Computed values

crystal	symmetry	case	method	average volume per atom [Å3/atom]	experiment
silver aluminum selenide	No. 115	biaxially strained by +0.75% in the (001) plane	r2SCAN+SOC	24.7	unstrained AgAlSe2 (I-42d): volume = 23.83 Å³/atom (diffraction)
3R-tungsten disulfide	-	external pressure of 2 GPa	HSE06+D3(BJ)	16.2	WS2 (R3m) at ambient pressure: volume = 17.74 Å³/atom (diffraction)